Simulation summary

[LDA+SOC] V6IrAu (space group Pm-3): theoretical bandgap energy = 0.00 eV
[AM05] RbAlO2 (space group I-42d): theoretical bandgap energy = 3.92 eV
[DFT-PBEsol] La2PdZnAs2O2 (space group P-4m2): theoretical bandgap energy = 0.00 eV
[DFT-r2SCAN] Ag2ScF5 (space group Immm), at 6 GPa: theoretical bandgap energy = 1.95 eV
[DFT (LDA)] Cu2In2B (space group Immm): theoretical bandgap energy = 0.00 eV
[DFT (LDA)] AuPdPtTi (space group I-4m2): theoretical bandgap energy = 0.00 eV
[optB88-vdW] Ag4AuSn (space group Pm): theoretical bandgap energy = 0.00 eV
[DFT-PBEsol] ClFILu (space group R3m): theoretical bandgap energy = 2.84 eV
[HSEsol] MoNi (space group Pmma): theoretical bandgap energy = 0.00 eV
[HISS] Al2CaSe4 (space group Cccm): theoretical bandgap energy = 4.38 eV
[DFT-PBEsol] HgRb2Se (space group Fm-3m), using the Cs2HgSe cell parameters: theoretical bandgap energy = 1.85 eV
[MS-B86bl] ordered Ge0.25Si0.75 (space group R-3), (0001) plane strained biaxially by +1%: theoretical bandgap energy = 0.00 eV
[HISS] Al3Ir (space group P2/c), using the AgAl3 cell parameters: theoretical bandgap energy = 0.00 eV
[WC] AlHfY (space group P4/nmm): theoretical bandgap energy = 0.00 eV
[M05] O4PbSi (space group P2/c), using the SnSiO4 cell parameters: theoretical bandgap energy = 4.32 eV
[DFT-PBEsol] AlAsGaSb (space group Pmc21), (100) plane strained biaxially by +1% (remark: doubtful: the gap is so narrow that the bands may be crossed or inverted): theoretical bandgap energy = 0.08 eV
[r2SCAN+rVV10] Mo3Cr (space group Immm), +1% biaxial strain in the (001) plane: theoretical bandgap energy = 0.00 eV
[DFT-HSE06] CuO4Sr2Zn (space group P4/mmm), (001) plane strained biaxially by +2%: theoretical bandgap energy = 0.00 eV
[DFT-r2SCAN] Al4GaN2P3 (space group I-4m2): theoretical bandgap energy = 0.23 eV
[DFT-HSE06] GaSTe (space group Cmcm), P = 4.5 GPa: theoretical bandgap energy = 0.00 eV
[evGW@r2SCAN] 3R-InSe: theoretical bandgap energy = 1.55 eV; vs observed: band gap = 1.26 eV (300 K, Photoluminescence)
[DFT-HSE06] baddeleyite (O2Zr): theoretical bandgap energy = 5.21 eV; vs observed: band gap = 5.5 eV
[DFT-HSE06] InNaS2 (space group R3m): theoretical bandgap energy = 2.81 eV; vs observed: InNaS2 (R-3m): band gap = 2.3 eV
[AM05] CdP2Si (space group Pna21), using the ZnSiP2 cell parameters: theoretical bandgap energy = 1.69 eV; vs observed: unstrained CdP2Si (chalcopyrite, I-42d): band gap = 2.2 eV (0 K)
[DFT-r2SCAN] ZnO (space group P3m1), -1.2% biaxial strain in the (0001) plane: theoretical bandgap energy = 1.16 eV; vs observed: unstrained ZnO (P63mc): band gap = 3.4 eV (0 K)
[DFT-r2SCAN] ordered Mg0.5Cd0.5Se (space group R3m): theoretical bandgap energy = 1.72 eV
[DFT-HSE06] Hf2PtV3 (space group R-3m), -0.75% uniaxial strain parallel to [0001]: theoretical bandgap energy = 0.00 eV
[DFT-HSE06] MgCd7SSe7 (space group P3m1), -1.5% biaxial strain in the (0001) plane: theoretical bandgap energy = 1.65 eV
[DFT-HSE06] SnGe5Se5Te (space group P3m1), at 1 GPa: theoretical bandgap energy = 0.59 eV
[DFT-HSE06] AsLu2O8V (space group I-4m2): theoretical bandgap energy = 5.05 eV
[TPSSh] MgZnPtO4 (space group Imma): theoretical bandgap energy = 2.07 eV
[r2SCANh] HgMoO4 (space group C2/c): theoretical bandgap energy = 3.35 eV